crystal  space group  case  theory  remark  result  measured
Hf3TiS3Se5  Pm  sheet, 1 layer  rVV10  -  ΔEf -1.3 eV/atom  -
(11-20) CoNi4Pd surface  P3m1, trigonal  film thickness 7.6 Å  HSE06 hybrid DFT  -  computed electronic band gap 0.0 eV  -
Co2PSiY  I4mm, tetragonal  Ni_Co, substitution level 1/10  DFT-LDA  -  density of states within about 0.4 eV of the Fermi energy 0.660 states/eV per atom; spin polarization near EF 7.43 %; total magnetic moment per cell 3.642 μB; largest single-site spin moment (m_max) 0.407 μB  -
CrRu3  P63/mmc, hexagonal  -  DFT-LDA  -  computed electronic band gap 0.0 eV  -
Ge12Mg11O36Pb  C2, monoclinic  -  Hartree-Fock  -  computed largest gap near EF 10.10 eV; computed energy separation between the highest filled and lowest empty states 10.10 eV  -
Ti3Mn8Ga  P3m1  V substituting for Ti (next to 1 Ga, 12 Mn and 3 Ti), 1 in 9  DFT (PBEsol)  -  density of states within about 0.4 eV of the Fermi energy 1.122 states/eV per atom  -
Pd3Se4  R-3m, rhombohedral  P_Se (site 1 of 2), substitution level 1/16  r²SCAN+D3(BJ)  -  unit cell dimension a 3.742 angstrom; lattice constant c 33.22 angstrom; average of the 3 shortest interatomic distances from the doping site 2.400 angstrom; ΔV_atom/V_atom -1.030 %  -
Hf3Si  I-4  (100) surface, 10.8 Å film  DFT (PBEsol)  -  density of states within about 0.2 eV of the Fermi energy 0.904 states/eV per atom  -
GeHfY  P4/nmm, tetragonal  Ti_Hf, substitution level 1/8  HSE06 hybrid DFT  -  density of states within about 0.4 eV of the Fermi energy 0.575 states/eV per atom  -
(11-20) BiInN2Sc4 surface  P-6m2, hexagonal  film thickness 4.9 Å  r2SCAN meta-GGA  -  E_surf 1.3 J/m^2  -
scandium monogermanide (ScGe)  I41/amd, tetragonal  (0 0 1) surface plane, film thickness 10.0 Å  HISS  -  computed electronic band gap 0.0 eV  -
(0 0 1) Co3TaTi2 surface  Imma, orthorhombic  film thickness 11.8 Å  HSE06 hybrid DFT  -  computed electronic band gap 0.0 eV  -
(1 1 0) AuGeP2 surface  I-42d, tetragonal  film thickness 9.8 Å  HSE06 hybrid DFT  -  density of states within about 0.2 eV of the Fermi energy 0.224 states/eV per atom  -
WCrFeAl  F-43m  (110) surface, 4.1 Å film  DFT (PBEsol)  -  E_surf 2.6 J/m^2  -
Hf5S3Se5Te2  P3m1, trigonal  I_Se (site 2 of 5), substitution level 1/15  HSE06+D3(BJ)  -  ΔE_sub 0.5 eV  -
barium cobaltite (BaCoO3)  Cmcm, orthorhombic  -  CHGNet 0.3.0 (machine-learned potential)  -  average volume per atom 16 A^3/atom  BaCoO3 (P-6m2): volume = 13.11 Å³/atom (diffraction)
B2GaP2Sb  P3m1, trigonal  As_P (next to 3 B and 1 Ga), substitution level 1/8  SCAN  -  computed largest gap near EF 0.440 eV; computed energy separation between the highest filled and lowest empty states 0.440 eV  -
Hf2CoNiSi2Ge2  Pm  -  SevenNet-l3i5 (machine-learned potential)  -  ΔE_mix vs. Pm Hf2CoNiSi4 and Pm Hf2CoNiGe4 -19.28 meV per atom  -
Ca3La2  R-3m, rhombohedral  V_La^{0}, 35-atom supercell  TM  -  density of states within about 0.4 eV of the Fermi energy 1.397 states/eV per atom  -
Na2Se3Zr  C2/m, monoclinic  Ca_Na (site 1 of 3), substitution level 1/12  WC  -  computed largest gap near EF 1.219 eV; computed energy separation between the highest filled and lowest empty states 0.000 eV  -
BaPd5  P6/mmm, hexagonal  Cd_Pd (6-fold site), substitution level 1/30  r2SCAN meta-GGA  doubtful  ΔE_sub -0.8 eV  -
(1 1 1) L12 NbRh3 surface  -  film thickness 4.4 Å  HSE12+SOC  -  vacuum work function 4.8 eV  -
Au3Ag3Ga  P63/m  Cd substituting for Ga, 1 in 4  DFT-LDA  -  density of states within about 0.4 eV of the Fermi energy 0.278 states/eV per atom  -
BaCaPb  P4/nmm  (101) surface, 8.9 Å film  N12-SX  -  E_vac − E_CBM 3.3 eV  -
CRhTi2  R-3m, rhombohedral  B_C, substitution level 1/7  DFT (PBEsol)  -  density of states within about 0.4 eV of the Fermi energy 0.682 states/eV per atom  -
Ge7V10  P-31m, trigonal  Sb_Ge (12-fold site), substitution level 1/14  DFT (PBEsol)  -  ΔE_sub 1.2 eV  -
Cd3MgTe4  P-43m, cubic  -  MACE-MPA-0+D3(BJ) (machine-learned potential)  -  ΔEf -0.5 eV/atom  -
(1 0 0) Al2LaPtRh surface  P4/nmm, tetragonal  film thickness 8.7 Å  r2SCAN meta-GGA  -  density of states within about 0.2 eV of the Fermi energy 0.658 states/eV per atom  -
TiCoSi  P21/m  (010) surface, 5.5 Å film  vdW-DF2  -  vacuum work function 4.3 eV  -
MgRhZn  -  (001) film, about 14 Å thick (on the ordered crystal's own axes)  mBEEF  -  computed electronic band gap 0.0 eV  -
(10-10) Au6SiSr surface  R-3m, rhombohedral  film thickness 7.7 Å  HSE06 hybrid DFT  -  vacuum work function 4.2 eV  -
(0 0 1) NbNi2Rh surface  Pmmn, orthorhombic  film thickness 4.6 Å  r²SCAN+rVV10  -  density of states within about 0.2 eV of the Fermi energy 0.730 states/eV per atom  -